Calculated properties

DFT (LDA) run on Y3InN4 (R-3m) finished: volume = 14 Å³ per atom
PET-OMat-S (machine-learned potential) run on Sn2CSi5 (Cmm2) finished: volume = 21 Å³ per atom
PET-OMAD-S (machine-learned potential) run on Ga7AlAs8 (Cm), -2% biaxial strain in the (100) plane finished: volume = 22 Å³ per atom
DFT-PBEsol run on RbAlSiO4 (P63) finished: volume = 15 Å³ per atom
PET-OMat-S (machine-learned potential) run on CaV2O6 (C2/m), at 6 GPa finished: volume = 12 Å³ per atom
RPBE run on AuAg2Cd (Fm-3m) finished: volume = 19 Å³ per atom
PET-OMat-S (machine-learned potential) run on ordered ZnGa0.5In1.5O4 (R-3m), (0001) in-plane biaxial strain of +2.4% finished: volume = 13 Å³ per atom
DFT-PBEsol run on WRuIrCo (Pmmm), uniaxial strain ε = +1.5% along [100] finished: volume = 13 Å³ per atom
SevenNet-l3i5+D3(BJ) (machine-learned potential) run on ordered In0.5Ga0.5P0.5Sb0.5 (Pmm2), (100) in-plane biaxial strain of +1.2% finished: volume = 27 Å³ per atom
PET-OMAD-S (machine-learned potential) run on MnP-type NiGe, (010) in-plane biaxial strain of +0.8% finished: volume = 13 Å³ per atom [observed: unstrained NiGe (Pnma): volume = 13.40 Å³/atom (diffraction)]
rev-vdW-DF2 run on h-BN (P63/mmc), (0001) in-plane biaxial strain of +1.5% finished: volume = 9 Å³ per atom [observed: unstrained BN (P63/mmc): volume = 9.04 Å³/atom (diffraction)]
PET-OMat-S (machine-learned potential) run on α-LiAlO2 (R-3m), +0.5% biaxial strain in the (0001) plane finished: volume = 8 Å³ per atom [observed: unstrained LiAlO2 (P41212): volume = 10.43 Å³/atom (345 K, diffraction)]